Simulation summary

With DFT (r2SCAN), we obtain for CaLa7Bi7TeO32 (space group P1, no. 1) a theoretical band gap of 1.4 eV.

Calculations on CuMgO2 (space group Cmme, no. 67) with r2SCAN+U+rVV10 yield a shear modulus of 96 GPa and a Young's modulus of 242 GPa.

With DFT (r2SCAN), we obtain for LuHf2ZrN5 (space group Cmcm) a volume of 12 Å³/atom.

With r2SCAN+U, we obtain for CuTi2O5 (space group Cmcm, no. 63) (remark: the magnetic order is undecided) a largest atomic moment of 0.69 μB, a magnetisation of 0.13 T and a lead of parallel spins over the best other order of 0.0 meV per magnetic atom.

With DFT (r2SCAN), we obtain for Co12Zn4N3 (space group Im-3m, no. 229) a net moment of 0.8 μB/atom.

Calculations on Ti3GeN2 (space group P6_3/mmc, no. 194) with DFT (r2SCAN) yield a net moment of 0.0 μB/atom.

With DFT (r2SCAN), we obtain for the (100) facet of Ba3Fe3N5 (space group P-1, no. 2) (remark: on (100), next to Ba, Fe and N) an energy of H2's fragments side by side in r2SCAN of -0.80 eV.

With r2SCAN+rVV10, we obtain for CaCuGa6 (space group P4/mmm, no. 123) an elongation of the equilibrium shape of 1.06, a flatness of the equilibrium shape of 1, a share of the equilibrium shape on its main form of face of 34 %, a mean surface energy of the equilibrium shape of 1.01 J/m², a formation energy of a 5 nm particle of -0.173 eV per atom and a sphericity of the equilibrium shape of 0.96.

With r2SCAN+rVV10, we obtain for Dy6HgSi2 (space group Immm, no. 71) a bulk modulus of 67 GPa.

Calculations on Bi2S3 (space group R-3m) with HSE06+D3 yield a volume of 25 Å³/atom. Experimentally, Bi2S3 (Pnma) has a volume of 24.91 Å³/atom (diffraction).

With DFT (r2SCAN), we obtain for chalcopyrite ZnSnAs2 a net moment of 0.0 μB/atom.

Calculations on LaPaO4 (space group I4_1/amd, no. 141) with hybrid DFT (HSE06) yield a theoretical least direct gap of 4.58 eV.

With r2SCAN+rVV10, against HSE06's band edges, we obtain for the point defect H_i in AgAu2TaTe4 (space group P-42c, no. 112) a defect's deepest level, from the nearer band edge of 0.37 eV, a defect's donor level, below the conduction-band bottom of 1.34 eV, a defect's acceptor level, above the valence-band top of 0.37 eV and a formation energy of interstitial H⁺ at the valence-band top of 1.37 eV.

With DFT (r2SCAN), we obtain for RbNbW2O9 (space group Cmm2, no. 35) a net moment of 0.0 μB/atom.

With hybrid DFT (HSE06), we obtain for Cd8SnSi3O16 (space group C222) a net moment of 0.0 μB/atom.

Calculations on Li5GaGe2O8 (space group P2_1, no. 4) with DFT (r2SCAN) yield a theoretical band gap of 3.9 eV.